DFT results

| Compound | Space group | Case | measured | Functional | Result |
|---|---|---|---|---|---|
| quadruple perovskite Cu$_3$O$_{12}$Sn$_4$Sr | - | - | - | r2SCAN+U with independent particles and r2SCAN+U's gap, at 589 nm | birefringence at 589 nm (if below the direct band gap) 0.000; n at 589 nm (for ħω < direct E$_g$) 2.26 |
| KScS2 | P63/mmc | - | KScS2 (R-3m): volume 22.76 Å³/atom (292 K, diffraction) | r2SCAN+rVV10 | V/N 22.7 A^3/atom |
| Sc5Pd4Si6 | Immm | (011) surface | - | r2SCAN+rVV10 | surface formation energy 1.78 J m⁻² |
| spinel Co$_2$CuS$_4$ | - | wavelength: 248, thickness: 10 | - | r2SCAN | a* (+ red, − green) -4; b* 5; CIELAB chroma 7; solar absorptance α$_s$ (flat surface) 57 %; luminous transmittance in daylight (10 nm film) 26 %; bandwidth of hyperbolic dispersion 0.00 eV |
| N$_3$ScY$_2$ | P$\bar{3}$m1, No. 164 | - | - | AMSET without the carriers' screening of phonons (r2SCAN's bands fitted to HSE06's, with spin-orbit coupling) | relative contribution of polar optical phonons to electron scattering in the pure crystal at 900 K 98 %; AMSET n-type PF_best/PF_worst at 900 K and the optimal doping for the best axis 1.1; peak n-type thermoelectric power factor S²σ at 900 K along the most favorable axis, from AMSET 22.8 μW/(cm K²); electron conductivity σ$_n$ at 900 K (10¹⁹ electrons/cm³, AMSET) 62 S/cm; electron drift mobility μ computed using AMSET at a carrier density of 10¹⁹ cm⁻³ and 900 K 38 cm2/V·s |
| AgInSeTe | I2$_1$2$_1$2$_1$, No. 24 | temperature: 600, bands: hse06, carriers: electrons, doping: 19 | - | AMSET without the carriers' screening of phonons (r2SCAN's bands fitted to HSE06's, with spin-orbit coupling) | S (AMSET, n$_e$ = 10¹⁹ cm⁻³, T = 600 K) -125 uV/K |
| V7Pd | I4/mmm | - | - | r2SCAN | 300 K resistivity of 8-nm-wide square nanowires from r2SCAN, corrected for spin-orbit interaction where applicable 33.3 μΩ·cm; electron transport relaxation time τ$_{tr}$ at 300 K (Drude model, r2SCAN, incl. any SOC correction) 10.0 fs; r2SCAN Ziman electron-phonon resistivity at 77 K, SOC-corrected where applicable 2.67 μΩ·cm; plasma frequency (r2SCAN, with any SOC correction) 4.37 eV; (1/ρ)(dρ/dT) of the phonon-limited resistivity at 300 K in r2SCAN with any SOC correction 0.388 % per K; resistivity along the most resistive direction divided by that along the least resistive (r²SCAN, any spin-orbit correction included) 1.48 |
| MgScO(BO3) | Pnma | gap: G0W0, wavelength: 589, thickness: 500 | - | r2SCAN | computed Kane parameter E$_p$ for the transition across the lowest direct bandgap 0.09 eV |
| Ga$_2$SSi | I$\bar{4}$2d, No. 122 | - | - | r2SCAN | lattice thermal conductivity along the a axis at 300 K from the Boltzmann transport equation with r2SCAN 12.85 W/mK; BTE-calculated b-direction phonon thermal conductivity κ$_{ph}$ at 300 K in r2SCAN 12.85 W/mK; c-axis κ$_{lat}$ at 300 K from first-principles Boltzmann transport (r²SCAN) 13.38 W/mK; r2SCAN BTE mean free path Λ$_{50}$ at 50% thermal conductivity accumulation at 300 K 178.0 nm; isotopically pure average lattice thermal conductivity at 300 K (r2SCAN, BTE) 13.22 W/mK; fractional four-phonon contribution to the inverse lifetime of heat-carrying phonons at 300 K from Boltzmann transport theory at the r2SCAN level 9.2 % |
| S$_4$SiTl$_4$ | P2$_1$/c, No. 14 | - | - | HSE06 | V/N 29.8 A^3/atom |
| fergusonite NbO$_4$Pr | - | - | - | r2SCAN | maximum directional lattice thermal conductivity at 300 K from the Boltzmann transport equation with r2SCAN 4.25 W/mK |
| Nb$_2$O$_4$Sr | Pbcm, No. 57 | (010) facet | - | r2SCAN+rVV10 | VBM depth below vacuum 2.52 eV |
| B$_4$Ba$_5$F$_2$O$_{10}$ | C2/c, No. 15 | - | - | a photodiode's simulation (drift-diffusion, with HSE06's gap and AMSET on r2SCAN's bands) | efficiency-bandwidth product 0.00 GHz; photodiode quantum efficiency (QE) at 430 nm 0.00 % |
| BaGa$_2$Se$_4$ | Cccm, No. 66 | temperature: 300 | - | HSE06 | lattice thermal conductivity along the most conductive direction at 300 K from the Boltzmann transport equation with HSE06 3.72 W/mK; HSE06-BTE average κ$_{lat}$ at 300 K with no isotope scattering 2.09 W/mK; HSE06-BTE ratio of four-phonon to total scattering for heat-conducting modes at T = 300 K 9.2 %; phonon MFP at 50% of cumulative κ$_L$ at 300 K from the HSE06 Boltzmann transport equation 18.9 nm; lattice thermal conductivity κ$_a$ at 300 K (Boltzmann transport, HSE06 hybrid functional) 3.72 W/mK; κ$_L$ along b at 300 K (BTE, HSE06) 1.27 W/mK |
| Ti2MoPb | P4/mmm | - | - | r2SCAN | net spin moment 0.00 μ_B/atom |
| InS$_3$Sc | Fddd, No. 70 | - | - | r2SCAN | G-modulus 32 GPa; elastic modulus 80 GPa |